{"formula": "MgV2O5", "sg": "Cmcm", "case": "double counting: following, kelvin: 600", "xc": "r²SCAN+DMFT at 600 K, paramagnetic", "largest long-lived local moment along one axis in paramagnetic DMFT [μB]": 1.01, "largest single-axis instantaneous local moment from dynamical mean-field theory [μB]": 1.57}
{"formula": "BaCoTeO6", "sg": "P312", "case": "bands: r2scan, kelvin: 600", "xc": "r²SCAN+DMFT on the frontier bands at 600 K, paramagnetic", "paramagnetic DMFT energy gap in a low-energy model of the frontier bands [eV]": 1.8, "paramagnetic-state persistent on-site moment (one Cartesian component) from dynamical mean-field theory on the frontier bands [μB]": 1}
{"formula": "CdIn4I6", "sg": "P4/mnc", "xc": "DFT-r2SCAN", "cell volume per atom [Å3/atom]": 37.5, "experiment": "volume = 36.39 Å³/atom (diffraction)"}
{"formula": "Nb2Co3Ga2", "sg": "R3m", "xc": "DFT-PBEsol", "shear modulus μ [GPa]": 60, "Young's modulus of elasticity [GPa]": 163}